MnGa (Cmcm), +1.2% shear strain between [100] and [010]
functional: DFT (PBEsol)
net moment: 1.23 μB/atom

Hf3VC2Si2 (P3m1)
functional: DFT-LDA
net moment: 0.02 μB/atom

full-Heusler MnRu2Sb
functional: WC
net moment: 1.01 μB/atom

Nd3PbN (Pm-3m)
functional: DFT (PBEsol)
net moment: 2.19 μB/atom

Sr2Fe2OS2Cl2 (I4/mmm), +1% uniaxial strain along [001]
functional: optB86b-vdW
net moment: 0.89 μB/atom

MnRuNiGa (I-4m2)
functional: r2SCAN meta-GGA
net moment: 1.03 μB/atom

L21 MnCo2Sn, +3% uniaxial strain along [110]
functional: r²SCAN+rVV10
net moment: 1.30 μB/atom
experiment: unstrained MnCo2Sn (Fm-3m): saturation moment per atom 1.27 μB (saturation magnetisation)

VH4O2Br2 (C2/m)
functional: PBEsol+SOC
remark: not the ground state
net moment: 0.33 μB/atom

GdIr2Si2 (I4/mmm), -2% biaxial strain in the (001) plane
functional: MGGAC
net moment: 0.00 μB/atom

Ag2NiO2 (R-3m)
functional: PBEsol+SOC
net moment: 0.11 μB/atom

CaMn2Sb2 (P21/m)
functional: MS0
net moment: 1.08 μB/atom

Al3Ti3In2 (Amm2), on the lattice of Mg3Ti3In2
functional: HSE06 hybrid DFT
remark: doubtful: the cells may be in different spin or electronic states, so their differences needn't come from the stated change
net moment: 0.02 μB/atom

TaCoCu4 (F-43m), on the lattice of TaIrCu4
functional: DFT (PBEsol)
net moment: 0.01 μB/atom

KDyTe2 (R-3m)
functional: HSE06 hybrid DFT
net moment: 1.25 μB/atom

RbVF3 (Pm-3m)
functional: r²SCAN+D3(BJ)
net moment: 0.00 μB/atom

NiMoO3 (R-3), -1% biaxial strain in the (0001) plane
functional: r2SCAN meta-GGA
net moment: 0.20 μB/atom

full-Heusler MnCo2Al
functional: HSE06 hybrid DFT
net moment: 1.82 μB/atom
experiment: saturation moment per atom 1.002 μB (polycrystal, 4.2 K, magnetisation at 70 kOe)

Y2Co2RhSn (C2/m)
functional: DFT (PBEsol)
net moment: 0.11 μB/atom

L12 CrPd3, -1% uniaxial strain along [001]
functional: MS0
net moment: 0.00 μB/atom

TaNiCuAl (F-43m), on the lattice of TaIrCuAl
functional: DFT (PBEsol)
net moment: 0.00 μB/atom

BaMnWO6 (P312), +2% uniaxial strain along [11-20]
functional: r2SCAN meta-GGA
net moment: 0.33 μB/atom

TiReS3Se (P3m1)
functional: r²SCAN+D3(BJ)+SOC
net moment: 0.12 μB/atom

Ni2Ag3 (R-3m)
functional: r²SCAN+rVV10
remark: doubtful
net moment: 0.20 μB/atom

NiPt5Fe2 (I4/mmm), -2.4% biaxial strain in the (001) plane
functional: r²SCAN+rVV10
net moment: 1.20 μB/atom

CaRuO4 (I41/a), -1% biaxial strain in the (001) plane
functional: r²SCAN0
net moment: 0.00 μB/atom

Fe5Ga (C2/m), +2.4% uniaxial strain along [010], other dimensions held
functional: HSE06 hybrid DFT
net moment: 2.35 μB/atom

Cu3Au-type MnPt3, -1% biaxial strain in the (111) plane
functional: DFT (PBEsol)
net moment: 1.04 μB/atom
experiment: unstrained MnPt3 (Pm-3m): saturation moment per atom 1.01 μB

V2MnRu3 (P4/mmm)
functional: WC
remark: not the ground state
net moment: 0.71 μB/atom

ZrVSe2Te2 (P2/m)
functional: revTPSS
net moment: 0.21 μB/atom

Mn2Ru4Al3In3 (I4/mmm), on the lattice of Mn2Fe4Al3In3
functional: r²SCAN+rVV10
net moment: 0.72 μB/atom

MgCoGa (I4mm)
functional: PBEsol+SOC
net moment: 0.15 μB/atom

TiPdIn (Cmcm)
functional: r2SCAN meta-GGA
remark: doubtful: two programs disagree under PBEsol
net moment: 0.23 μB/atom